{"compound": "CaAl2O4", "space_group": "P21/m", "system": "+1.6% biaxial strain in the (001) plane, other dimensions held", "method": "DFT-PBEsol", "computed bandgap energy [eV]": 4.99}
{"compound": "HfAgNiAl", "space_group": "P63mc", "method": "HSE12s", "computed bandgap energy [eV]": 0.00}
{"compound": "NbPtAl", "space_group": "F-43m", "method": "DFT (r2SCAN)", "computed bandgap energy [eV]": 0.35}
{"compound": "LuZn2In", "space_group": "Fm-3m", "method": "DFT (r2SCAN)", "computed bandgap energy [eV]": 0.00}
{"compound": "HfZrO4", "space_group": "P21/m", "method": "hybrid DFT (HSE06)", "computed bandgap energy [eV]": 6.11}
{"compound": "ScLaPt2Al2", "space_group": "P-3m1", "system": "at 4 GPa", "method": "HISS", "computed bandgap energy [eV]": 0.00}
{"compound": "orthorhombic BaSeI", "space_group": "Immm, no. 71", "method": "DFT-PBEsol", "computed bandgap energy [eV]": 2.05}
{"compound": "tetragonal SrTiPd2Al", "space_group": "I-4m2, no. 119", "method": "DFT-PBEsol", "computed bandgap energy [eV]": 0.00}
{"compound": "rhombohedral CsNS3", "space_group": "R3m, no. 160", "system": "on the lattice of FrNS3", "method": "hybrid DFT (HSE06)", "computed bandgap energy [eV]": 0.90}
{"compound": "IrSiTe", "space_group": "P21/c", "method": "hybrid DFT (HSE06)", "computed bandgap energy [eV]": 1.56}
{"compound": "trigonal W3Mo3Al2C4", "space_group": "P3m1, no. 156", "method": "hybrid DFT (HSE06)", "computed bandgap energy [eV]": 0.00}
{"compound": "rhombohedral CdZn4O5", "space_group": "R3m, no. 160", "system": "+2% biaxial strain in the (0001) plane", "method": "hybrid DFT (HSE06)", "computed bandgap energy [eV]": 1.78}
{"compound": "cubic VPd2Al", "space_group": "Fm-3m, no. 225", "system": "on the lattice of VNi2Al", "method": "hybrid DFT (HSE06)", "computed bandgap energy [eV]": 0.00}
{"compound": "MgCo4Te2Se3", "space_group": "P1", "method": "hybrid DFT (HSE06)", "computed bandgap energy [eV]": 0.00}
{"compound": "monoclinic barium yttrium tantalate", "space_group": "C2/m, no. 12", "method": "M05", "computed bandgap energy [eV]": 6.19, "measured": "Ba2YTaO6 (Fm-3m): band gap = 4.6 eV (powder, diffuse reflectance)"}
{"compound": "orthorhombic PdPtGe2", "space_group": "Pmn2_1, no. 31", "method": "hybrid DFT (HSE06)", "computed bandgap energy [eV]": 0.00}
{"compound": "rhombohedral BaSrBiI", "space_group": "R3m, no. 160", "method": "DFT-PBEsol", "computed bandgap energy [eV]": 0.83}
{"compound": "monoclinic aluminum antimonate", "space_group": "P2/c, no. 13", "method": "hybrid DFT (HSE06)", "computed bandgap energy [eV]": 4.31}
{"compound": "orthorhombic HfNbFe", "space_group": "Imma, no. 74", "method": "DFT (LDA)", "computed bandgap energy [eV]": 0.00}
{"compound": "Ba3Lu4O9", "space_group": "R32", "system": "+5.4% shear strain between [11-20] and [1-100]", "method": "hybrid DFT (HSE06)", "computed bandgap energy [eV]": 4.69, "measured": "unstrained Ba3Lu4O9 (R3): band gap = 5.64 eV (powder, diffuse reflectance)"}
{"compound": "tetragonal Ba2GaAl7", "space_group": "P-4m2, no. 115", "method": "OFR2", "computed bandgap energy [eV]": 0.00}
{"compound": "rhombohedral Sn2TiS3Se3", "space_group": "R3, no. 146", "method": "hybrid DFT (HSE06)", "computed bandgap energy [eV]": 0.74}
{"compound": "monoclinic InGa2PSb2", "space_group": "Cm, no. 8", "method": "rVV10", "computed bandgap energy [eV]": 0.00}
{"compound": "trigonal K3LuTa2O8", "space_group": "P-3m1, no. 164", "method": "hybrid DFT (HSE06)", "computed bandgap energy [eV]": 5.89}